Calculated properties

Task: estimate the MACE-MPA-0 (machine-learned potential) result for layered LiCoO2 (R-3m, No. 166).
Answer: modulus of rigidity (Hill average) 62.14 GPa, E_VRH 163.2 GPa, elastic modulus C11 290.7 GPa, elastic modulus C12 114.5 GPa, elastic modulus C13 70.52 GPa and elastic modulus C33 236.0 GPa
Measurements on it find a shear modulus of 80 GPa (pulse-echo ultrasound) and a Young's modulus of 198 GPa (pulse-echo ultrasound).

Task: estimate the PBE0@PBE result for Ta2O5 (I4/mmm).
Answer: calculated band-gap energy 4.13 eV
In the lab, Ta2O5 (Amm2) shows a band gap of 4.0 eV (powder, diffuse reflectance).

Q: What does PET-MAD-S 1.6+D3(BJ) (machine-learned potential) give for a freestanding sheet of As2Te3 (uniaxial strain of -1.5% parallel to the shortest primitive vector)?
A: The strain energy is 0.980 meV per atom and the in-plane uniaxial stress (+ tensile, − compressive) is -0.527 N/m.

Q: What does LDA give for Cs2Pt3S2Se2 (Fmm2, No. 42) (ε_[100] = -3%, uniaxial) (remark: doubtful)?
A: The hole eff. mass (directional harmonic avg.) is 1.080 m₀.

Task: estimate the LDA result for Li2Bi2Se3S (Imm2).
Answer: calculated density 6.472 g/cm³, nearest-neighbor distance averaged over all atoms 2.734 angstrom, cell parameter a 5.615 angstrom, unit cell dimension b 5.699 angstrom, c 11.24 angstrom and mean distance d_avg of the 6 nearest atoms from the Li site 2.805 angstrom

Q: What does r2SCAN+D3(BJ) give for SnSSe (C2/m, No. 12)?
A: The ΔH_f is -0.51 eV atom⁻¹.

Task: estimate the PBE result for Ge3Si3N8 (P-6).
Answer: volume 11.7 Å3/atom

Q: What does PBEsol give for Fe2CoNi (P4/mmm, No. 123) (biaxial ε_∥ = +2%, (001) plane)?
A: The volume is 11.1 Å3/atom.

Q: What does PBE give for Ba3Ti2SnO9 (Cmmm, No. 65) (ε_[100] = +1.2%, uniaxial)?
A: The calculated direct band gap is 2.334 eV.

Task: estimate the r2SCAN result for RuIr3GeSi3 (R3, No. 146).
Answer: density of states within about 0.2 eV of the Fermi energy 0.537 states/eV per atom

Q: What does PBEsol give for PbZn4Te5 (R3m, No. 160) (remark: doubtful)?
A: The electron band mass is 0.59 m₀.

Task: estimate the PBEsol result for PtPdSi2 (Pmc21, No. 26) (shear strain of +4.5% between the [010] and [100] directions).
Answer: calculated band-gap energy 0.00 eV